{"compound": "FeB", "space_group": "Pnma", "method": "GGA-PBEsol", "N(E) within ~0.2 eV of EF [states/eV per atom]": 0.784, "spin polarization around the Fermi energy [%]": -75.38, "highest spin moment of any atom [μB]": 1.158, "measured": "ordered moment 1.1 μB (for Fe, 4 K, magnetisation)"}